Simulation summary

PBEsol run on Ba8Sb4OH2 (I4/mmm), -2.4% (001) biaxial strain finished: me* = 0.13 m_e
revPBE run on Hg4TeSeS2 (Cm) finished: ΔHf = -0.4 eV per atom
LDA run on PdPtGe2 (P2_1) finished: N(E) within ~0.2 eV of EF = 0.288 states/eV per atom
MACE-MPA-0 (machine-learned potential) run on Pt2MoAl (Pmm2) finished: Hill-averaged shear modulus GH = 82.16 GPa, VRH-averaged elastic modulus E = 221.8 GPa, Hill-averaged Poisson ratio = 0.350, longitudinal wave velocity of the polycrystalline aggregate = 5.005 km/s, isotropic aggregate VS = 2.405 km/s, Debye temperature derived from elastic moduli = 326.5 K
PET-OMat-S (machine-learned potential) run on Ge2SSe (Pmm2) finished: lowest zone-center optical phonon frequency (negative if imaginary) = -103.2 cm^-1
PBEsol run on GaAl3Cd2S8 (C2), +4.5% (010) biaxial strain finished: V/N = 23 Å³/atom
PBE run on LiScZr2 (Pmm2), at 6 GPa finished: N(E) within ~0.2 eV of EF = 1.112 states/eV per atom
PET-MAD-S 1.6 (machine-learned potential) run on AlIn2P2As (P3m1) finished: C44 = 29.61 GPa, Hill-averaged Poisson ratio = 0.287, empirical Vickers hardness estimate = 4.948 GPa, longitudinal wave velocity of the polycrystalline aggregate = 4.992 km/s, isotropic aggregate VS = 2.730 km/s, Debye temperature derived from elastic moduli = 310.9 K
GFN1-xTB (tight binding) run on GeSi2 (P3m1) finished: V/N = 23 Å³/atom
PET-MAD-S 1.6 (machine-learned potential) run on VTl3Se4 (I-43m), -3% (001) biaxial strain finished: V/N = 29 Å³/atom
PBE run on Ba2O3 (I41md) finished: Hill-averaged shear modulus GH = 22.79 GPa, VRH-averaged elastic modulus E = 60.09 GPa, C11 = 86.46 GPa, C12 = 20.43 GPa, C13 = 49.11 GPa
PBEsol run on ordered Cd0.5Zn0.5Se (P3m1) finished: ΔHf = -0.6 eV per atom
LDA run on Cr2Na6O8BrCl (P4mm), same cell size and shape as Ag6Cr2O8BrCl (remark: doubtful) finished: reciprocal of the direction-averaged inverse hole effective mass = 4.391 m_e
LDA run on Ge2As2Te5 (P-3m1) finished: me* = 0.08 m_e
PET-OMAD-S (machine-learned potential) run on ordered ZnS0.5Te0.5 (P-4m2), -3% (001) biaxial strain finished: strain energy Es = 11.31 meV per atom, average of the two in-plane principal stresses (tension taken as positive) = -2.606 GPa
PBEsol run on Zn4SSe2Te (Pmm2) finished: reciprocal of the direction-averaged inverse hole effective mass = 0.236 m_e, Hill-averaged shear modulus GH = 28.44 GPa, VRH-averaged elastic modulus E = 74.37 GPa
PBEsol run on GaIn2As3 (I-4m2), biaxially strained by +3% in the (001) plane, cell otherwise fixed finished: strain energy Es = 17.67 meV per atom, average of the two in-plane principal stresses (tension taken as positive) = 3.397 GPa
PET-OMAD-S (machine-learned potential) run on TiWAl4 (Amm2) finished: Hill-averaged shear modulus GH = 76.15 GPa, VRH-averaged elastic modulus E = 189.4 GPa
PBE run on WSnO4 (P4/mmm), -1.2% biaxial strain in the (110) plane finished: V/N = 11 Å³/atom [observed: unstrained WSnO4 (Pnna): volume = 13.65 Å³/atom (diffraction)]
PBEsol run on Ru6HfSrSi4 (P6/mmm) finished: N(E) within ~0.4 eV of EF = 0.842 states/eV per atom
PBEsol run on ZrSiCSn (Pmn2_1) finished: V/N = 17 Å³/atom
PET-MAD-S 1.6 (machine-learned potential) run on NbTiN2 (Pmm2) finished: ΔHf = -1.6 eV per atom
SevenNet-0+D3(BJ) (machine-learned potential) run on Zr2BaO5 (C2/m) finished: V/N = 15 Å³/atom
LDA run on KI (Fm-3m) finished: V/N = 40 Å³/atom [observed: volume = 44.09 Å³/atom (diffraction)]